Calculated properties

MACE-MPA-0 (machine-learned potential) gives Li2LaAl (Fm-3m) a volume of 21.0 Å3/atom.
GGA-PBE predicts that Zr2PtNiSn2 (R3m) (+3% uniaxial strain parallel to [1-100]) has a volume of 21.0 Å3/atom.
SevenNet-l3i5 (machine-learned potential) predicts that Pb2ZrNbO6 (Fm-3m) has a volume of 14.4 Å3/atom.
GGA-PBE predicts that HfSnSe4 (R-3m) has a volume of 25.3 Å3/atom.
PBEsol+D3(BJ) predicts that MgZnSe2 (R3m) (at p = 1.5 GPa) has a volume of 22.9 Å3/atom.
GGA-PBEsol predicts that GaBN2 (R3m) (at 5 GPa) has a volume of 8.4 Å3/atom.
PBE+U predicts that Na2B2MnO6 (R-3) has a volume of 10.2 Å3/atom.
rev-vdW-DF2 predicts that Mn2PBr (R3m) (at p = 3 GPa) has a volume of 17.9 Å3/atom.
rigid-ion Morse (force field) predicts that GeO2 (Pccn) (+4.5% biaxial strain in the (001) plane) has a volume of 17.4 Å3/atom. Experiment gives unstrained GeO2 (P42/mnm) a volume of 9.22 Å³/atom (diffraction).
PET-MAD-S 1.6 (machine-learned potential) predicts that SnSeN2S (I-4m2) (-1% uniaxial strain parallel to [110]) has a volume of 15.4 Å3/atom.
MACE-MPA-0 (machine-learned potential) gives BaCa2PbSe (P4/mmm) a volume of 38.7 Å3/atom.
WC gives Si (Ia-3) a volume of 18.1 Å3/atom. Experiment gives it a volume of 18.26 Å³/atom (diffraction).
PBE+D3 predicts that RbK5Cl6 (C2/m) has a volume of 33.7 Å3/atom.
SevenNet-0 (machine-learned potential) gives Ni2AsBr (P-6m2) (remark: doubtful: it relaxed to a cell whose proportions differ from the given one's by over 8%) a volume of 16.8 Å3/atom.
DFT-LDA gives SnSc2Te4 (R-3m) a volume of 29.0 Å3/atom.
r2SCAN meta-GGA gives TaNbCo6 (P4/mmm) (ε_biax = +2.4% in the (100) plane) a volume of 12.0 Å3/atom.